Simulation summary

[PBE] CoCuAl2(100) surface (Pmn2_1, #31), 6.2 Å slab: calculated band gap = 0.00 eV
[MACE-MPA-0+D3(BJ) (machine-learned potential)] MgCdAlGa3O8 (R3m, #160): shear modulus (VRH average) = 65.30 GPa, Hill-averaged Young's modulus = 173.3 GPa, frequency of the highest optical mode at Γ in the computed cell = 739.5 cm⁻¹, alloy formation enthalpy from the F-43m parent compounds MgCdGa4O8 and MgCdAl4O8 = 4.103 meV per atom
[LDA] Al3InN4 (P-43m, #215), Cd_In, substituted fraction x = 1/4: calculated largest energy gap near the Fermi level = 2.326 eV, calculated gap between the highest occupied and lowest unoccupied levels = 0.000 eV
[vdW-DF-cx] PtO2 (P63mc), sheet, 2 layers: ionization potential = 7.07 eV
[PBEsol] Cd2SbTaAs4 (Pmm2, #25): length of lattice vector a = 4.200 Å, cell parameter along the b axis = 8.869 Å, cell length c = 5.952 Å
[PBE+D3(BJ)] TiSnS2Se2 (P3m1, #156), Va_Se^{0} (site 1 of 2), 24-atom supercell, referenced to the pure elements: formation enthalpy = 2.76 eV
[PET-OMat-S (machine-learned potential)] Ga2Al2P3As(010) surface (Cm, #8), 3.9 Å slab: surface energy per unit area = 0.61 J m⁻²
[AM05] Zr2AlN MAX phase: near-Fermi-level density of states (DOS, window half-width ≈ 0.2 eV) = 0.379 states/eV per atom
[r2SCAN] marcasite FeTe2 (Pnnm, #58): length of lattice vector a = 5.246 Å, cell parameter along the b axis = 6.246 Å, cell length c = 3.880 Å; vs observed: a = 5.29, b = 6.27, c = 3.86 Å (on the paper's own axes)
[PBEsol] Ti3Ni3CdSi2 (Amm2, #38): ΔE_f = -0.54 eV/atom
[PBEsol] HfN(10-10) surface (P6_3/mmc, #194), 8.2 Å slab: surface energy per unit area = 2.55 J m⁻²
[PBEsol] Ni2GaSb(100) surface (Pmn2_1, #31), 3.7 Å slab: near-Fermi-level density of states (DOS, window half-width ≈ 0.2 eV) = 0.708 states/eV per atom
[PBE+D3(BJ)] Na2BrCl(110) surface (P4/mmm, #123), 5.8 Å slab (remark: doubtful: it includes the strain energy of another functional's geometry): surface energy per unit area = 0.26 J m⁻²
[SevenNet-0 (machine-learned potential)] HfPtBi(110) surface (I4mm, #107), 12.1 Å slab: surface energy per unit area = 0.73 J m⁻²
[PBE] TaP(11-20) surface (P-6m2, #187), 8.3 Å slab (remark: doubtful): near-Fermi-level density of states (DOS, window half-width ≈ 0.2 eV) = 0.524 states/eV per atom
[PBE] Zn5In (R32, #155): length of lattice vector a = 4.606 Å, cell length c = 17.66 Å